Computed values

RuPt2Al4 in R-3m was studied in PET-OMAD-S (machine-learned potential) (remark: without LO-TO splitting), where its highest phonon wavenumber at q = 0 (without LO–TO splitting) equals 351 cm^-1.

Hf2Ta2Al3 in P6/mmm was studied in hybrid DFT (HSE06) (remark: without LO-TO splitting), where its highest phonon wavenumber at q = 0 (without LO–TO splitting) equals 484 cm^-1.

Within DFT (r2SCAN), c-boron nitride (remark: without LO-TO splitting) is found to have a highest phonon wavenumber at q = 0 (without LO–TO splitting) of 1040 cm^-1. When it is measured, the highest zone-centre phonon is 1056 cm⁻¹ (zinc blende (cubic), Raman scattering).

GaHf2C in R-3m (uniaxial strain ∥ [11-20]: -0.75%) was studied in DFT (PBEsol) (remark: without LO-TO splitting), where its highest phonon wavenumber at q = 0 (without LO–TO splitting) equals 615 cm^-1.